- CoAgCu2 (P4/mmm), at 5 GPa: PBE unit-cell edge length a 2.642 angstrom, unit cell dimension c 7.329 angstrom, mass density 9.539 g/cc, average nearest-neighbor distance 2.535 angstrom, shortest center-to-vertex distance in the Co coordination polyhedron 2.499 angstrom, first-shell Co bond distance (max.) 2.642 angstrom
- HfSn2 (P6222): r2SCAN average DOS within approximately ±0.2 eV of the Fermi level 0.382 states/eV per atom
- Si₃C₅, two-dimensional structure, biaxial strain ε∥ = +0.8%: PBEsol energy relative to the unstrained structure 2.019 meV per atom, mean in-plane stress (σxx + σyy)/2 (negative in compression) 2.272 N/m
- Ga3Te2S (P-3m1), P-3m1 order with 17% unlike pairs: PET-MAD-S 1.6 (machine-learned potential) configurational energy relative to the ordered P3̄m1 structure containing 33% unlike pairs -5.058 meV per atom
- NbWN2Cl2 (Cm), +2.4% biaxial strain in the (100) plane: PBE+D3(BJ) first-shell W bond distance (max.) 1.988 angstrom, strain along the (100) plane normal 0.220 %
- Li₂TaNbO₆ (No. 5), +1% [001] uniaxial strain: PBEsol first-shell O bond distance (max.) 2.102 angstrom, avg. transverse strain εT 0.025 %
- delafossite CuInO2 (R-3m), -1.6% biaxial strain in the (11-20) plane: PBEsol+D3 lowest optical-branch frequency at the BZ center (negative for an imaginary mode) 112.0 cm-1
- ordered Hf₀.₂₅Zr₀.₇₅O₂ (No. 115), -3% [001] uniaxial strain: r²SCANh calculated band gap 5.3 eV
- Li2La2Ti3O10 (I4/mmm), -0.75% biaxial strain in the (110) plane: PBEsol atomic volume 11 A^3/atom
- ordered Hf₀.₇₅Zr₀.₂₅N (No. 65), (001)-plane biaxial strain: -0.75%: PBEsol average DOS within approximately ±0.2 eV of the Fermi level 0.290 states/eV per atom, energy relative to the unstrained structure 2.255 meV per atom, average in-plane stress (tensile positive) -4.184 GPa
- strontium aluminum tantalate (Sr₂AlTaO₆) (No. 123): PBEsol (remark: doubtful) orientationally averaged effective hole mass (harmonic average) 1.242 m_e
- tetragonal PbTiO3 (P4mm): PBEsol (remark: doubtful: it relaxed to a cell whose proportions differ from the given one's by over 8%) atomic volume 13 A^3/atom; vs measured: volume = 12.66 Å³/atom (90 K, diffraction)
- ZnHgSeTe (No. 156): Stillinger-Weber (force field) stiffness matrix element C44 20.04 GPa, VRH Poisson's ratio 0.346, longitudinal sound velocity vl (polycrystalline) 3.379 km/s, transverse sound velocity vt of the polycrystalline aggregate 1.641 km/s, Debye temperature ΘD from the average sound velocity 181.5 K
- AlGaNAs (No. 8), Cm configuration, 56% heteroatomic pairs: PBEsol atomic volume 16 A^3/atom
- NiCu (Pm-3m): PBEsol calculated band gap 0.0 eV
- ordered NiGe₀.₅Si₀.₅ (No. 26), (001)-plane biaxial strain: -1.2%: MACE-MPA-0 (machine-learned potential) atomic volume 13 A^3/atom
- CoAlO₃ (No. 148), P = 6 GPa: AM05 average electron effective mass 1.69 m_e
- Nb₂AuCuSi₄ (No. 115): PET-MAD-S 1.6 (machine-learned potential) heat of formation -0.4 eV/atom
- Pb2Bi (P6/mmm): LDA (remark: doubtful) average DOS within approximately ±0.2 eV of the Fermi level 0.713 states/eV per atom, average Fermi velocity 8.972 10⁵ m/s
- BaPbAsI (Pmm2): rev-vdW-DF2 (remark: doubtful: the gap is so narrow that the bands may be crossed or inverted) calculated band gap 0.1 eV
- rutile germanium dioxide, (100)-plane biaxial strain: -1%: PBE atomic volume 10 A^3/atom; vs measured: unstrained GeO2 (P42/mnm): volume = 9.26 Å³/atom (diffraction)
- GaSc₂AlN₄ (No. 10): r²SCAN0 calculated minimum direct band gap 3.367 eV
- In₂NSb (No. 156): CHGNet 0.3.0 (machine-learned potential) (remark: doubtful: it relaxed to a cell whose proportions differ from the given one's by over 8%) lowest optical-branch frequency at the BZ center (negative for an imaginary mode) 28.38 cm-1
- AuCuFe₂As₂ (No. 115): PBE net magnetization 0.7 Bohr magnetons per atom
- CsCrP₂Se₇ (No. 5): PET-OMat-S (machine-learned potential) atomic volume 32 A^3/atom
- WMo3S8, sheet, +4.5% uniaxial strain along a shortest lattice vector, other dimensions held: PBEsol average electron effective mass 0.38 m_e
- ZnPbPAs (R3m): WC average DOS within approximately ±0.2 eV of the Fermi level 0.188 states/eV per atom, average Fermi velocity 4.769 10⁵ m/s
- HfVO₄ (No. 7): LDA highest spin moment of any atom 0.955 μ_B
- TiWCo4 (F-43m): MACE-MPA-0 (machine-learned potential) bulk modulus B 209 GPa
- SrFCl (P63/mmc), on the lattice of SrFBr: revPBE (remark: without LO-TO splitting) top zone-centre optical mode 257 cm-1
- Ga4As3P (Cm): GW (G0W0 from PBE) calculated minimum direct band gap 1.491 eV; vs measured: Ga4As3P (alloy, F-43m): band gap = 1.72 eV (film, photoluminescence)
- cubic perovskite EuNbO₃: r2SCAN (remark: doubtful) average DOS within approximately ±0.2 eV of the Fermi level 0.276 states/eV per atom, spin polarization near EF 6.71 %